Computed values

InSbO3 (R3m, no. 160)
functional: DFT-PBEsol
Debye temperature ΘD from the average sound velocity: 270.4 K

Rb2LiIrI2Br4 (C2/m, no. 12)
functional: DFT-PBEsol
mean atomic volume: 32.2 Å^3/atom

BeO (F-43m), at 8 GPa
functional: DFT-HSE06
calculated Eg^dir: 9.941 eV
lab value: BeO (wurtzite, P63mc) at ambient pressure: band gap 10.6 eV

Sn4CdS3Se2 (I4mm, no. 107), on the lattice of Pb4CdS3Se2
functional: DFT-HSE06
calculated Eg^dir: 0.750 eV

CaThIBr5 (P1, no. 1)
functional: rev-vdW-DF2
remark: doubtful: it includes the strain energy of another functional's geometry
CaThI6–CaThBr6 mixing energy (C2/m endmembers as reference): 1.674 meV/atom

ordered Ga0.2Al0.8N (Imm2, no. 44), -0.5% uniaxial strain along [100]
functional: DFT-r2SCAN
calculated energy band gap: 3.69 eV

silicon(IV) oxide (P1, no. 1)
functional: DSH
calculated Eg^dir: 11.09 eV
lab value: SiO2 (P42/mnm): optical gap 8.75 eV (single crystal, 290 K, optical absorption threshold)

Hg3SSe2 (P3m1, no. 156)
functional: DFT-PBEsol
mean atomic volume: 27.7 Å^3/atom

SrScTe3 (C2/m)
functional: DFT-PBEsol
remark: doubtful
directional harmonic mean hole mass ⟨1/mh*⟩⁻¹: 0.517 m₀

HfTiN2O (I4mm, no. 107), +1.6% biaxial strain in the (110) plane
functional: BLYP+U
remark: without LO-TO splitting
maximum zone-center phonon frequency (no LO-TO splitting): 720 cm-1

InGaAl2Sb4 (Amm2, no. 38)
functional: DFT-PBEsol
mean atomic volume: 30.3 Å^3/atom

Mg6Rh2Pd (P-3m1)
functional: DFT-PBEsol
ΔEf: -0.39 eV atom⁻¹

MgZn2S3 (P3m1, no. 156), on the lattice of MgCd2S3
functional: CAM-B3LYP
lowest q = 0 optical phonon frequency ν_opt (minus sign if imaginary): 43.94 cm-1

AgCuCdSnSe4 (I-4, no. 82)
functional: DFT-r2SCAN
mean atomic volume: 26.2 Å^3/atom

Ba4Si2SeS7 (P1, no. 1)
functional: DFT-r2SCAN
mean atomic volume: 27.7 Å^3/atom

Sn3PO4F3 (R3)
functional: DFT-PBEsol
remark: without LO-TO splitting
maximum zone-center phonon frequency (no LO-TO splitting): 1025 cm-1
lab value: highest zone-centre phonon 1058 cm⁻¹ (powder, FTIR absorption in KBr)

CaLa2SnC (P4/mmm, no. 123)
functional: PET-MAD-S 1.6 (machine-learned potential)
mean atomic volume: 27.1 Å^3/atom

KBrF2 (P63/mmc, no. 194)
functional: BLYP
CBM effective mass: 1.19 m₀

WPdPt (Cmcm, no. 63)
functional: DFT-PBEsol
remark: without LO-TO splitting
maximum zone-center phonon frequency (no LO-TO splitting): 237 cm-1

fluorite-type platinum dialuminide (Fm-3m, no. 225), +1.2% uniaxial strain along [111]
functional: DFT-HSE06
mean atomic volume: 17.2 Å^3/atom
lab value: unstrained PtAl2 (Fm-3m): volume 17.20 Å³/atom (diffraction)

Sr2AuGe (Amm2, no. 38)
functional: WC
N(E) within ~0.2 eV of EF: 0.639 states/eV per atom
⟨vF⟩: 3.367 10⁵ m/s

vanadium(IV) sulfide (R3m, no. 160)
functional: r2SCAN+D3(BJ)
remark: without LO-TO splitting
maximum zone-center phonon frequency (no LO-TO splitting): 443 cm-1
lab value: VS2 (P-3m1): highest zone-centre phonon 390 cm⁻¹ (powder, 5 K, far-infrared absorption in a CsI pellet)

LaSnN (P4/nmm)
functional: MACE-MPA-0 (machine-learned potential)
mean atomic volume: 28.6 Å^3/atom

PdCu2In (P4/mmm, no. 123)
functional: TASK
N(E) within ~0.2 eV of EF: 0.340 states/eV per atom
⟨vF⟩: 8.412 10⁵ m/s

LaPt4Al3 (R-3m, no. 166), +2.25% biaxial strain in the (11-20) plane
functional: PET-OMat-S (machine-learned potential)
strain energy: 10.08 meV/atom
mean biaxial stress (tension positive): 3.813 GPa

Ga6As5Sb (P3m1)
functional: PET-MAD-S 1.6 (machine-learned potential)
bulk modulus K: 61 GPa

NiS6F2 (C2/m, no. 12)
functional: optB88-vdW
CBM effective mass: 1.22 m₀

CaYSn2 (Amm2)
functional: HSEsol
N(E) within ~0.2 eV of EF: 0.512 states/eV per atom
⟨vF⟩: 4.701 10⁵ m/s

Ba3S2Se (P-3m1, no. 164)
functional: MS-B86bl
mean atomic volume: 35.0 Å^3/atom

Ta2MoN3 (R32, no. 155), +2% uniaxial strain along [0001]
functional: DFT-PBEsol
remark: without LO-TO splitting
maximum zone-center phonon frequency (no LO-TO splitting): 566 cm-1

Be3Zn2SeTe4 (R3m), -2.25% uniaxial strain along [11-20], other dimensions held
functional: SG4
strain energy: 4.215 meV/atom
uniaxial stress (+ tensile, − compressive): -2.564 GPa

TiAgAl2 (P-6m2, no. 187)
functional: DFT-r2SCAN
elastic modulus C13: 68.61 GPa
elastic modulus C33: 232.7 GPa
elastic modulus C44: 71.75 GPa
polycrystalline Poisson's ratio ν (Hill average): 0.257
polycrystalline longitudinal sound velocity: 6.181 km/s
transverse sound velocity vt of the polycrystalline aggregate: 3.535 km/s